Calculated properties

At the PBE level, dolomite CaMgC2O6 (R-3) (-2% biaxial strain in the (0001) plane) (remark: doubtful) shows a directionally averaged hole effective mass (harmonic mean) of 3.651 mₑ.
At the HSE06 level, rock-salt CaS (at 3 GPa) shows a theoretical minimum direct energy gap of 4.395 eV. Experimentally, CaS (NaCl structure, Fm-3m) at ambient pressure has a smallest direct gap of 5.34 eV (2 K, at X).
At the r2SCAN level, B2 RhAl shows a room-temperature resistivity of 4.2 μΩ·cm.
According to SCAN, MoZrTiN3 (I4mm) (on the lattice of HfZrTiN3) has a D(E) averaged from about 0.2 eV below to about 0.2 eV above E_F of 0.450 states/eV per atom.
According to PBEsol, AuCu3-type YPt3 has a λ of 0.280 and an electron mean free path at 300 K of 10.73 nm.
At the PBEsol level, Na2HgO2 (I4/mmm) shows a V/N of 15.5 A^3/atom. In experiments on Na2HgO2 (I4/mmm), the volume is 15.58 Å³/atom (diffraction).
At the SevenNet-0 (machine-learned potential) level, VTaCP (P-6m2) shows a formation energy from the elements of 0.02 eV per atom.
According to PBE+D3(BJ), AlBN2 (P-4m2) (remark: doubtful) has a directionally averaged hole effective mass (harmonic mean) of 0.722 mₑ.
According to PBEsol, ZnSiN2 (P3m1) has a formation energy from the elements of -0.61 eV per atom.
According to LDA (VWN), Cu (+3% uniaxial strain along [111], other dimensions held) has a D(E) averaged from about 0.2 eV below to about 0.2 eV above E_F of 0.300 states/eV per atom, a mean carrier speed at the Fermi energy of 10.92 10⁵ m/s, a free-carrier plasma energy averaged over all directions of 9.002 eV, a free-carrier plasma energy in the ab plane of 9.017 eV, a Drude ħω_p (c-axis component) of 8.973 eV and a directionally averaged resistivity–mean free path product of 6.659 10⁻¹⁶ Ω m². As measured, unstrained Cu (Fm-3m) has a plasma energy of 8.9 eV, a plasma energy of 9 eV (approximate, Drude plasma energy) and a plasma energy of 8.8 eV (Drude fit to optical data).
At the PBEsol level, Li2MgPb (Fm-3m) shows a D(E) averaged from about 0.2 eV below to about 0.2 eV above E_F of 0.248 states/eV per atom, a mean carrier speed at the Fermi energy of 8.529 10⁵ m/s, a polycrystalline shear modulus in the Voigt-Reuss-Hill approximation of 20.05 GPa, a VRH Young's modulus of 49.84 GPa, a second-order elastic constant C11 of 40.93 GPa and a second-order elastic constant C12 of 27.96 GPa.
At the PBEsol level, BaScGeH (P-6m2) shows a theoretical density of 4.862 g/cm^3, an average distance from each atom to its closest neighbor of 2.501 Å, a unit cell dimension a of 4.690 Å, a c lattice constant of 4.589 Å and an average first-shell bond length around the Sc site of 2.295 Å.